| compound | space group | case | functional | remark | result | measured |
|---|---|---|---|---|---|---|
| ordered Rb0.5Cs0.25K0.25AgS | No. 12 | - | DFT-PBEsol | - | computed Eg (direct) 0.312 eV | - |
| orthorhombic TaLaO4 | - | - | DFT-HSE06 | - | computed Eg (direct) 5.119 eV | - |
| Sc2O2Se | No. 164 | - | DFT-r2SCAN | - | computed Eg (direct) 2.445 eV | - |
| ordered Sn0.25Ge0.5Si0.25O2 | No. 81 | - | HISS | - | computed Eg (direct) 6.481 eV | - |
| RhLiRbCsBr6 | No. 156 | (11-20) in-plane biaxial strain of +1.5% | DFT-PBEsol | - | computed Eg (direct) 1.481 eV | - |
| Sc2BiSbO8 | Cmmm | - | DFT (LDA) | - | computed Eg (direct) 0.794 eV | - |
| 3R-MoS2 | - | - | HSE06+D3(BJ) | - | computed Eg (direct) 2.202 eV | - |
| HfCdO3 | No. 148 | - | r²SCAN50 | - | computed Eg (direct) 8.098 eV | - |
| ordered YSc0.5In0.5N2 | No. 123 | (001) in-plane biaxial strain of +1.5% | HSEsol | - | computed Eg (direct) 0.585 eV | - |
| 8H-SiC | P63mc | at 5 GPa | MGGAC | - | computed Eg (direct) 3.628 eV | SiC (3C, F-43m) at ambient pressure: smallest direct gap 6.0 eV (298 K) |
| V2HfSrO8 | No. 12 | - | DFT-HSE06 | - | computed Eg (direct) 4.719 eV | - |
| Si3Ge2Sn | No. 119 | at 2 GPa | DFT-PBEsol | doubtful: the gap is so narrow that the bands may be crossed or inverted | computed Eg (direct) 0.091 eV | - |
| CuBa2O2F | No. 166 | (0001) in-plane biaxial strain of -1% | AM05 | - | computed Eg (direct) 2.381 eV | - |
| ordered Mg0.5Hg0.5Te | No. 31 | - | DFT-PBEsol | - | computed Eg (direct) 0.572 eV | - |
| Li2Te | No. 129 | - | DFT-HSE06 | - | computed Eg (direct) 3.098 eV | - |
| Ca2P2O7 | No. 12 | - | HISS | - | computed Eg (direct) 8.482 eV | - |
| B5N3PAs | No. 44 | - | r²SCAN+SOC | - | computed Eg (direct) 0.699 eV | - |
| Cs2SnTeO6 | R3 | - | DFT-r2SCAN | - | computed Eg (direct) 3.273 eV | - |
| AlCdAsS | No. 160 | constrained to the CdAlSbS lattice | DFT-HSE06 | - | computed Eg (direct) 1.475 eV | - |
| Ga2Sc3YN6 | No. 10 | constrained to the YSc3In2N6 lattice | DFT-HSE06 | - | computed Eg (direct) 1.475 eV | - |
| ordered In0.75Ga0.25N | No. 156 | - | DFT (LDA) | doubtful: the gap is so narrow that the bands may be crossed or inverted | computed Eg (direct) 0.021 eV | - |
| Au2BaSiSe2Te2 | No. 5 | constrained to the BaAg2SiSe2Te2 lattice | rev-vdW-DF2 | - | computed Eg (direct) 0.468 eV | - |
| ZrAuCsF6 | No. 5 | constrained to the CsInZrF6 lattice | DFT-r2SCAN | doubtful: a control may not isolate what it is meant to, or may not be quite as described | computed Eg (direct) 2.223 eV | - |
| BaMgOS | P63mc | on the lattice of BaCdOS | HISS+SOC | - | computed Eg (direct) 4.952 eV | - |
| SnSe2O6 | No. 14 | (100) in-plane biaxial strain of +1.2% | PBEsol+D3 | - | computed Eg (direct) 3.604 eV | - |
| ordered GaP0.25As0.5Sb0.25 | No. 115 | - | DFT-HSE06 | - | computed Eg (direct) 1.096 eV; directional harmonic mean hole mass ⟨1/mh*⟩⁻¹ 0.143 m₀ | - |
| Cs2AgRhH6 | P-3m1 | - | DFT-HSE06 | - | computed Eg (direct) 3.685 eV | - |
| SrGaAlTeSe3 | Aem2 | - | DFT-r2SCAN | - | computed Eg (direct) 2.165 eV | - |
| ordered Al0.25In0.75P0.5As0.25Sb0.25 | No. 1 | uniaxial [010] strain of -1% | SCAN | - | computed Eg (direct) 0.781 eV | - |
| SrSiN2 | No. 122 | - | DFT-PBEsol | - | computed Eg (direct) 3.454 eV | SrSiN2 (P21/c): band gap 4.2 eV (powder, diffuse reflectance) |
| Hg3Zn3Se2S4 | No. 8 | - | HISS | - | computed Eg (direct) 1.808 eV; directional harmonic mean hole mass ⟨1/mh*⟩⁻¹ 0.351 m₀; polycrystalline shear modulus in the Voigt-Reuss-Hill approximation 25.49 GPa; Young's modulus E in the Hill approximation 68.00 GPa; Hill-averaged Poisson ratio 0.334; polycrystalline longitudinal sound velocity 3.995 km/s | - |
| Al2ZnSiO6 | No. 146 | - | GW (G0W0@HSE06) | - | computed Eg (direct) 8.118 eV | - |